First-principles data

[DFT-LDA] Ti2ZrScP2 (I4mm), neutral titanium self-interstitial, calculated in a cell of 30 atoms: density of states within about 0.4 eV of the Fermi level = 0.780 states/eV per atom
[r²SCAN] CoRh5Mo2 (Amm2), neutral molybdenum vacancy (site 2 of 2), calculated in a cell of 32 atoms: density of states within about 0.4 eV of the Fermi level = 0.757 states/eV per atom, spin polarisation near the Fermi level = -3.91 %, net spin moment of the cell = 7.557 μB, largest spin moment on one atom = 1.923 μB
[r2SCAN+SOC] NiTiSc (P-62m), magnesium atom occupying a scandium lattice site, 1/9 substitution: density of states within about 0.4 eV of the Fermi level = 0.788 states/eV per atom
[HSE] Ca4AsBiO (I4mm): calculated widest gap near the Fermi level = 1.745 eV, calculated gap between filled and empty levels = 1.745 eV
[GGA-PBEsol] FeNaH3 (P63/mmc): density of states within about 0.4 eV of the Fermi level = 0.418 states/eV per atom, spin polarisation near the Fermi level = -54.84 %, largest spin moment on one atom = 1.552 μB
[r²SCAN] Ag2BeSiTe2Se2 (C2): formation energy = -0.33 eV per atom
[HSE] Zn6PdSc2 (110) (C2/m), film 9.5 angstroms in thickness (remark: doubtful: it includes the strain energy of another functional's geometry): surface energy = 1.19 J/m²
[HSE] AlHf2B6 (10-10) (P6/mmm), film 13.9 angstroms in thickness: calculated band gap = 0.00 eV
[optB86b-vdW] Pd3PtFe12 (Im-3m): density of states within about 0.4 eV of the Fermi level = 1.240 states/eV per atom, spin polarisation near the Fermi level = -36.84 %, largest spin moment on one atom = 2.617 μB
[GGA-PBEsol] Sn2Ga3RhY3 (10-10) (P-62m), film 18.6 angstroms in thickness: density of states within about 0.2 eV of the Fermi level = 0.392 states/eV per atom
[r2SCAN+D3(BJ)] 2H-NbS2 (P63/mmc), ruthenium atom occupying a niobium lattice site, 1/8 substitution: substitution energy = 1.20 eV
[vdW-DF-cx] NbSe2 (P63/mmc), lutetium atom occupying a niobium lattice site (site 2 of 2), 1/12 substitution: density of states within about 0.4 eV of the Fermi level = 0.609 states/eV per atom
[r2SCAN+D3(BJ)] SnKFI2 (P21/m), atomically thin sheet, 2-layer-thick film: electron affinity = 2.71 eV
[r2SCAN+rVV10] Ga5Co (I4/mcm), neutral cobalt vacancy, calculated in a cell of 24 atoms: density of states within about 0.4 eV of the Fermi level = 0.328 states/eV per atom
[optPBE-vdW] VTi2Si2Ge (100) (Cmmm), film 10.6 angstroms in thickness: density of states within about 0.2 eV of the Fermi level = 0.673 states/eV per atom
[HSE] Pd3S (Cmcm): density of states within about 0.4 eV of the Fermi level = 0.297 states/eV per atom
[HSE] Ba9In4 (I4/m): calculated band gap = 0.00 eV
[GGA-PBEsol] WTaGe (10-10) (P-62m), film 6.1 angstroms in thickness: work function = 4.72 eV
[MACE-MPA-0 (machine-learned potential)] CuCrSc4C4 (Cm): formation energy = -0.37 eV per atom
[DFT-LDA] ScOF (P41212), phosphorus atom occupying an oxygen lattice site, 1/16 substitution (remark: doubtful: it includes the strain energy of another functional's geometry): substitution energy = 8.20 eV
[r2SCAN-L] A15 AlMo3, tin atom occupying an aluminum lattice site, 1/8 substitution: density of states within about 0.4 eV of the Fermi level = 0.476 states/eV per atom
[r²SCAN] orthorhombic MgGeN2 (Pna21), zinc atom occupying a magnesium lattice site, 1/8 substitution: calculated widest gap near the Fermi level = 3.190 eV, calculated gap between filled and empty levels = 3.190 eV [lab value: MgGeN2 (Pna21): band gap = 4.28 eV (film, optical transmittance)]
[r²SCAN] Ti2CSb (11-20) (R-3m), film 6.4 angstroms in thickness: density of states within about 0.2 eV of the Fermi level = 0.572 states/eV per atom
[DFT-LDA] Y2S2Se (Immm): mean electron effective mass = 0.39 electron masses
[vdW-DF2] ordered Al1.5Ga0.5S3 (Cm): hole mass (harmonic mean over directions) = 0.802 m_e, energy of mixing from Ga2S3 and Al2S3 in the I41md structure = 1.462 meV/atom
[HSE] Ga3Al2NP4 (Cm): calculated widest gap near the Fermi level = 1.718 eV, calculated gap between filled and empty levels = 1.718 eV
[HSEsol] GaZnTi (11-20) (P-6m2), film 4.2 angstroms in thickness: calculated band gap = 0.00 eV
[GGA-PBEsol] Sn2InPd2Au (P-3m1): formation energy = -0.30 eV per atom
[HSE] Rh3Ti4 (R-3), neutral titanium vacancy (next to 8 Ti), rhodium-rich, 28 atoms/cell (remark: doubtful: it includes the strain energy of another functional's geometry): formation energy = -0.34 eV
[rev-vdW-DF2] BaSiF6 (110) (Fm-3m), film 15.1 angstroms in thickness: ionization potential = 7.36 eV
[N12] CaGa4O7 (C2/c), C substituting for O (site 1 of 4), 1 in 14: net spin moment of the cell = 2 μB, largest spin moment on one atom = 0.845 μB
[HSE] Sn4Ag3AuBa2 (P-4m2), indium atom occupying a gold lattice site, 1/4 substitution: density of states within about 0.4 eV of the Fermi level = 0.394 states/eV per atom